Calculated properties

We ran DFT-r2SCAN on TiWO$_{4}$(0 1 0) surface (space group Cmmm) (10.3 Å thick film) and found that its surface formation energy is 1.02 J m⁻².
When a neutral vacancy on the Zn sublattice in ZnCd$_{2}$SeTe$_{2}$ (space group P3m1) (supercell of 24 atoms) is calculated with PBE+D4, the calculated largest energy gap near the Fermi level is 0.551 eV and the calculated occupied-unoccupied gap is 0.000 eV.
We ran Stillinger-Weber (force field) on HgCdZn$_{2}$S$_{4}$ (space group P$\bar{4}$2m) and found that its K$_{0}$ is 76 GPa.
When the (001) surface of rock-salt RbCl (space group Fm-3m) (10.0 Å film) is calculated with DFT-PBE, the valence band maximum below the vacuum level is 6.00 eV.
When Bi at the Te position (6-fold site) in a sheet of Sb$_{2}$Te$_{3}$ (-0.5% in-plane biaxial strain, 16.7% Bi doping) is calculated with DFT-r2SCAN, the vacuum work function is 4.88 eV.
Measurements on C (R-3m) find a volume of 8.74 Å³/atom (diffraction). We ran DFT (LDA) on 3R graphite (C) and found that its mean atomic volume is 8.6 Å3/atom.
When the (100) surface of SnSi2Ge3 (space group Pmn21) (8.1 Å film, hydrogen-capped) is calculated with DFT-HSE06, the EA is 3.10 eV.
We ran DFT-PBE on CrSi2-type TaGe$_{2}$(0001) surface (9.0 Å thick film) and found that its vacuum work function is 4.30 eV.
When Bi at the S position in wurtzite CdS (space group P6$_{3}$mc) (1 of 18 replaced) is calculated with PBE+D3(BJ), the calculated occupied-unoccupied gap is 0.000 eV.
We ran DFT (LDA) on Heusler Ni$_{2}$MnGe(1 1 0) surface (8.1 Å thick film) and found that its vacuum work function is 4.47 eV.
In experiments on Ag2PbGeS4 (phase not stated), the formation enthalpy is -303.6 kJ/mol (298 K, saturated solid solution based on the compound, extrapolated from 240-290 C, EMF). When Ag2PbGeS4 (space group Aem2) is calculated with DFT (LDA) (remark: doubtful: it includes the strain energy of another functional's geometry), the formation energy from the elements is -0.24 eV/atom.
When a neutral single vacancy in Ru (space group Fm$\bar{3}$m) (27-atom simulation cell, with respect to the elemental phases) is calculated with SevenNet-0 (machine-learned potential), the energy of formation is 1.95 eV.
We ran DFT-r2SCAN on Sr$_{4}$SeS$_{3}$ (space group Pm$\bar{3}$m) and found that its formation energy from the elements is -2.43 eV/atom.
We ran DFT-PBE on neutral Ti on the Ni site in NiCoTiSi$_{6}$ (space group P3m1) (supercell of 36 atoms) and found that its mean outward displacement of first-shell atoms from the defect site is 0.111 Å and its maximum host-atom displacement Δr$_{max}$ is 0.355 Å.
We ran MACE-MPA-0+D3(BJ) (machine-learned potential) on In$_{2}$SeS (space group P3m1) and found that its mean atomic volume is 28.7 Å3/atom.
We ran DFT-HSE06 on a sheet of GeCrTe3 and found that its largest atomic spin magnetic moment is 3.375 Bohr magnetons.